According to r2SCAN, InZn2Au4 (R-3m) has an optical dielectric constant (real part, 633 nm) of -25 and an imaginary permittivity ε″ at 633 nm of 12.
According to r2SCAN, Pt5PdAs (P4/mmm) has a principal component of the electric field gradient at the arsenic site of 0.78 ×10²¹ V/m², an electric field gradient asymmetry η at the arsenic nucleus of 0.00, an absolute value of the nuclear quadrupole coupling constant of arsenic of 5.87 MHz and a highest zero-field quadrupole resonance frequency of the As nuclei of 2.94 MHz.
According to r2SCAN, AuRu2La5 (I4/mcm) has a spectral width of the indefinite-permittivity range of 0.00 eV and an average interband ε₂ between 800 and 2500 nm of 52.
At the r2SCAN+rVV10 level, Y7C2NI12 (P-1) shows an atomic volume of 34 Å³ per atom. Experimentally, it has a volume of 34.07 Å³/atom (diffraction).